Calculated properties

Fe2GaO6V in R3
functional: r2SCAN+U
cell volume per atom: 10.0 Å3/atom

CoIr2NiO6 in P-1
functional: r2SCAN+U
cell volume per atom: 11.2 Å3/atom

SrNbWO6 in P4/mmm
functional: DFT (r2SCAN)
cell volume per atom: 13.4 Å3/atom

F7LaNb in P21/c
functional: r2SCAN+rVV10
cell volume per atom: 12.7 Å3/atom

AlGe4 in Pmm2
functional: DFT (r2SCAN)
cell volume per atom: 22.6 Å3/atom

ZnO2 in Pa-3
functional: DFT (r2SCAN)
cell volume per atom: 9.6 Å3/atom

Ag5HgTi in P21/m
functional: DFT (r2SCAN)
cell volume per atom: 17.8 Å3/atom

CaPtGa2O5 in Pmmm
functional: DFT (r2SCAN)
cell volume per atom: 13.0 Å3/atom

N2Sc4Zr in R3m
functional: DFT (r2SCAN)
cell volume per atom: 16.9 Å3/atom

B20 CoGe
functional: DFT (r2SCAN)
cell volume per atom: 12.1 Å3/atom

HfO6RuZn in P6322
functional: DFT (r2SCAN)
cell volume per atom: 11.3 Å3/atom

BiC3Pd5 in P-3
functional: DFT (r2SCAN)
cell volume per atom: 14.4 Å3/atom

CaC2As2 in Pmmm
functional: DFT (r2SCAN)
cell volume per atom: 19.2 Å3/atom

Al4Mg2N8SiZr in Pm
functional: DFT (r2SCAN)
cell volume per atom: 10.8 Å3/atom

Ga7RuO7 in P21/c, no spin
functional: DFT (r2SCAN)
cell volume per atom: 11.1 Å3/atom

CaNb2S6 in P-1
functional: DFT (r2SCAN)
cell volume per atom: 23.3 Å3/atom

Cr2NbO6 in Pc
functional: r2SCAN+U
cell volume per atom: 10.4 Å3/atom

CuS2Y in P21/c
functional: DFT (r2SCAN)
cell volume per atom: 18.6 Å3/atom
lab value: CuS2Y (Pnma): volume = 21.06 Å³/atom (diffraction)

EuPtTe5Ti in Cmmm
functional: DFT (r2SCAN)
cell volume per atom: 34.1 Å3/atom

Al2As4BeGe2 in C2
functional: r2SCAN+rVV10
cell volume per atom: 21.4 Å3/atom

Al2GeSb2 in I41md
functional: r2SCAN+rVV10
cell volume per atom: 28.0 Å3/atom

Co2Hf2N5Nb in P1
functional: DFT (r2SCAN)
cell volume per atom: 10.9 Å3/atom

GaPa2Tc in Fm-3m
functional: DFT (r2SCAN)
cell volume per atom: 20.9 Å3/atom

Co8In5Rh2Ti5 in R-3m
functional: DFT (r2SCAN)
cell volume per atom: 14.5 Å3/atom